orthorhombic magnesium germanium nitride (Pna21)
functional: DFT (PBE)
calculated min. direct gap: 2.861 eV
experimental value: MgGeN2 (Pna21): band gap = 4.28 eV (film, optical transmittance)

Ga5AlP4As2 (P3m1), -1.6% uniaxial strain along [11-20]
functional: WC
remark: doubtful: the result may have an error that comes from the set-up or the analysis
electron effective mass m*: 0.22 m0

Li2TaNbO6 (Amm2), pressurized to 10 GPa
functional: DFT (PBEsol)
longest Nb–X distance (X = first-shell neighbor): 1.956 Å
volume change: -10.92 %

TaNb2N3 (C2/m), at 15 GPa
functional: DFT (PBE)
DOS within ~0.4 eV of EF: 0.373 states/eV per atom

CaZn2P2 (P-3m1), on the lattice of CaZn2As2
functional: PET-MAD-S 1.6 (machine-learned potential)
remark: without LO-TO splitting
highest optical phonon frequency at Γ: 269 1/cm

rock-salt titanium carbide, pressurized to 10 GPa
functional: DFT (PBEsol)
DOS within ~0.2 eV of EF: 0.146 states/eV per atom

Mo4S3Se4Te (Pm)
functional: GFN1-xTB (tight binding)
remark: doubtful: it relaxed to a cell whose proportions differ from the given one's by over 8%
calculated energy gap: 0.95 eV

BaCaMg4P4 (P2/m), +3% biaxial (100) strain at constant perpendicular cell length
functional: DFT (PBEsol)
electron effective mass m*: 0.36 m0

Sr6SnPbO2 (P4/mmm), P4/mmm order with 33% unlike pairs
functional: PET-MAD-S 1.6 (machine-learned potential)
V/N: 27.5 Å³/atom

PbCo2ZrO6 (P4/mmm)
functional: PBE+U
remark: doubtful
highest spin moment of any atom: 1.982 μ_B

CaHBr (P4/nmm), -1% biaxial strain in the (001) plane
functional: revPBE+D3(BJ)
remark: doubtful: it relaxed to a cell whose proportions differ from the given one's by over 8%
calculated min. direct gap: 3.836 eV

MgIr4O8 (R3m)
functional: DFT (PBEsol)
DOS within ~0.4 eV of EF: 0.585 states/eV per atom

AlInGa4As6 (Cm), +3.6% biaxial strain in the (001) plane
functional: MACE-MPA-0 (machine-learned potential)
total energy per atom referenced to zero strain: 23.82 meV per atom
half-trace of the in-plane stress tensor (compression negative): 4.023 GPa

ZrNbN2 (P-6m2), under biaxial strain of +0.5% in the (0001) plane
functional: MACE-MPA-0 (machine-learned potential)
remark: without LO-TO splitting
highest optical phonon frequency at Γ: 622 1/cm

α-lithium oxide, under biaxial strain of +2.4% in the (110) plane
functional: WC
V/N: 8.7 Å³/atom
experimental value: unstrained Li2O (Fm-3m): volume = 8.18 Å³/atom (diffraction)

SnGeSi4N8 (Pm)
functional: DFT (PBE)
longitudinal sound speed in the polycrystalline material: 8.570 km/s
vt (polycrystal): 4.492 km/s
Debye temperature from elastic constants: 654.5 K